{"compound": "ordered Mg₀.₅Zn₀.₅O", "space_group": "I4̄2d", "system": "+1% biaxial (100) strain at constant perpendicular cell length", "method": "DFT-PBEsol", "static permittivity": 7.7}
{"compound": "TiAl₃N₄", "space_group": "P4̄3m", "method": "DFT-PBEsol", "remark": "doubtful", "spin polarisation near the Fermi level [%]": 26.47}
{"compound": "cubic PbHfO₃", "method": "DFT (r2SCAN)", "Poisson's ratio (Hill average)": 0.277, "longitudinal speed of sound in a polycrystal [km/s]": 5.513, "transverse speed of sound in a polycrystal [km/s]": 3.061, "elastic Debye temperature [K]": 422.3}
{"compound": "TaPtS₂Se₂", "space_group": "P3̄m1", "system": "(0001) plane strained biaxially by -1%", "method": "PBE+D3(BJ)", "strain normal to the (0001) plane [%]": 0.995}
{"compound": "willemite-II Si₃N₄", "system": "(111) plane strained biaxially by +1.5%", "method": "DFT (r2SCAN)", "theoretical smallest direct gap [eV]": 4.527, "lab value": "unstrained Si3N4 (γ, spinel, Fd-3m): band gap 5.05 eV"}
{"compound": "cubic AlAs", "method": "PBE+D3(BJ)", "volume [Å³ per atom]": 22.8, "lab value": "volume 22.67 Å³/atom (diffraction)"}
{"compound": "InSe", "system": "freestanding sheet, +1% uniaxial strain along the shortest lattice vector", "method": "DFT-PBE", "electron affinity [eV]": 3.92}
{"compound": "ScRuFe₂O₆", "space_group": "R3", "method": "DFT-PBEsol", "net moment [μB per atom]": 0.10}
{"compound": "ordered Sc₀.₇₅Ga₀.₂₅N", "space_group": "P4/mmm", "method": "PET-MAD-S 1.6 (machine-learned potential)", "lowest optical phonon at the zone centre (negative if imaginary) [cm⁻¹]": 10.39}
{"compound": "HfNbVMoO₈", "space_group": "Pmmm", "method": "hybrid DFT (HSE06)", "largest spin moment on one atom [μB]": 1.485}
{"compound": "face-centered cubic Nb", "method": "RPBE", "volume [Å³ per atom]": 19.2, "lab value": "Nb (Im-3m): volume 18.07 Å³/atom (diffraction)"}
{"compound": "SnGe", "space_group": "I-4m2", "method": "DFT (r2SCAN)", "volume [Å³ per atom]": 23.1}
{"compound": "InGaAlN₃", "space_group": "Cm", "method": "DFT-PBE", "lattice constant a [Å]": 12.11, "lattice constant b [Å]": 3.294, "lattice constant c [Å]": 7.913, "density [g/cm³]": 5.525, "mean distance to the nearest neighbour [Å]": 1.970, "β of the conventional cell [°]": 105.0}
{"compound": "ordered AlSb₀.₂₅As₀.₇₅", "space_group": "P4̄3m", "method": "DFT-PBE", "remark": "doubtful", "mean electronic relative permittivity": 10.66, "long-wavelength refractive index (mean over directions)": 3.266}
{"compound": "Ag7CuNi4Sn4", "space_group": "Pm", "system": "+1% biaxial strain in the (010) plane", "method": "DFT (LDA)", "density of states within about 0.4 eV of the Fermi level [states/eV per atom]": 0.457}
{"compound": "ordered Sn₀.₂₅Ge₀.₅Si₀.₂₅O₂", "space_group": "Pm", "method": "rigid-ion Morse (force field)", "volume [Å³ per atom]": 9.7}
{"compound": "Pb₂ZrSnO₆", "space_group": "R3m", "method": "HSE06@PBE", "remark": "doubtful: the step to a band edge, which was taken from another method's bands, may not hold here", "theoretical band gap [eV]": 4.40}
{"compound": "LaZnGa", "space_group": "P6̄m2", "method": "DFT-PBEsol", "density [g/cm³]": 6.803, "mean distance to the nearest neighbour [Å]": 2.799, "lattice constant a [Å]": 4.481, "lattice constant c [Å]": 3.847, "mean distance from the Zn site to its 3 nearest neighbours [Å]": 2.587}
{"compound": "CoAl", "space_group": "P-6m2", "method": "rSCAN", "net moment [μB per atom]": 0.45}
{"compound": "NiAs-type MoN", "space_group": "P6₃/mmc", "method": "DFT-PBEsol", "density of states within about 0.2 eV of the Fermi level [states/eV per atom]": 0.464, "mean Fermi velocity [10⁵ m/s]": 6.987}
{"compound": "BaPbSn₂O₆", "space_group": "P4/mmm", "method": "DFT-PBEsol", "mean electron mass [electron masses]": 0.22}
{"compound": "ordered SnSe₀.₅Te₁.₅", "space_group": "Pm", "method": "PW91", "volume [Å³ per atom]": 33.1}
{"compound": "cubic ZrO₂", "space_group": "Fm3̄m", "method": "DFT-PBE", "energy relative to the P21/c structure [meV/atom]": 70.67}
{"compound": "rhombohedral BaTiO₃", "space_group": "R3m", "system": "(0001) plane strained biaxially by +0.8%", "method": "DFT-PBE", "theoretical smallest direct gap [eV]": 3.139, "lab value": "unstrained BaTiO3 (tetragonal, P4mm): smallest direct gap 3.05 eV (single crystal, 298 K, from k^2 extrapolation, optical absorption edge)"}